DFT results

Crystal	Symmetry	Case	Method	Remark	Result	measured
hafnium monosilicide	Pnma, no. 62	(101) surface, outer planes as cut: Hf/HfSi/Si/Si at depths of 0.0/1.1/1.5/2.3 Å, axes: 6.9 × 3.8 × 5.2 Å	rev-vdW-DF2	not checked against measurements	work function Φ 3.54 eV	-
pseudomorphic Pd overlayer on Cu(111) at 1 ML coverage	-	-	GGA-PBEsol	the added element's arrangement is assumed	work function Φ 5.27 eV	-
carbon adsorbed on Ir(111) at a coverage of 0.25 monolayer	-	-	RPBE	the added element's arrangement is assumed	work function Φ 5.51 eV	-
CuAl	C2/m	(310) surface, outer planes as cut: Al/Al/Al/Cu at depths of 0.0/0.1/0.2/0.5 Å, axes: 12.1 × 4.1 × 6.9 Å	rev-vdW-DF2	not checked against measurements	work function Φ 4.57 eV	-
Al	Fm-3m	cleavage through a sheet of Ti on Al sites in the (111) plane, 3.63 Ti per nm² or 1 per 4 primitive cells of the plane, neutral cell, cut between atomic planes 2.30 Å apart, with Ti on the relaxed surface after cleaving	r²SCAN	-	work function Φ (of the face with Ti) 4.14 eV	-
clean Ag(111) surface	-	-	RPBE on r2SCAN+rVV10 geometries	-	work function Φ 4.24 eV	-
carbon adsorbed on Ru(0001) at a coverage of 0.25 monolayer	-	-	r2SCAN+rVV10	the added element's arrangement is assumed	work function Φ 5.55 eV	-
copper dialuminide	I4/mcm, no. 140	(101) surface, outer planes as cut: Al/Cu/Al/Al at depths of 0.0/0.3/0.7/1.9 Å, axes: 6.0 × 6.0 × 4.9 Å	rev-vdW-DF2	not checked against measurements	work function Φ 4.68 eV	-
AlMo3	Pm-3n, no. 223	(210) surface, outer planes as cut: Al/Mo/AlMo4/Mo at depths of 0.0/0.6/1.1/1.7 Å	optB88-vdW//rev-vdW-DF2	not checked against measurements	work function Φ 4.53 eV	-
zirconium disilicide	Cmcm, no. 63	(131) surface, outer planes as cut: Si2/ZrSi/Si/Zr at depths of 0.0/0.2/2.1/2.2 Å, axes: 3.7 × 14.8 × 3.7 Å	RPBE//rev-vdW-DF2	not checked against measurements	work function Φ 4.04 eV	ZrSi2 (Cmcm): work function = 3.95 eV
oxygen adsorbed on Pt(111) at a coverage of 0.25 monolayer	-	-	RPBE	the added element's arrangement is assumed	work function Φ 5.64 eV	-
Ta(110) under 3% of biaxial compression	-	-	GGA-PBEsol	-	work function Φ 4.97 eV	-
W(110) under 3% of biaxial compression	-	-	GGA-PBEsol	-	work function Φ 5.03 eV	-
iridium monosilicide	Pnma, no. 62	(110) surface, outer planes as cut: Si/Si/Ir2/Si at depths of 0.0/0.4/0.9/1.4 Å, axes: 5.6 × 3.3 × 6.3 Å	r2SCAN+rVV10//rev-vdW-DF2	not checked against measurements	work function Φ 4.78 eV	IrSi (Pnma): work function = 5.08 eV (photoemission in UHV)
Rh(111) with one in four surface atoms substituted by Co	-	-	GGA-PBEsol	the program warned about an electronic state; the added element's arrangement is assumed	work function Φ 5.21 eV	-
ruthenium aluminide	Pm-3m, no. 221	(320) surface, off-axis (110), non-reconstructed, step termination of second-lowest PBEsol energy at midpoint μ, min. coordination 8 at Ru, Al deficiency of 0.5 atoms/period after accounting for bulk and terraces	GGA-PBEsol	not checked against measurements	work function Φ 4.63 eV	-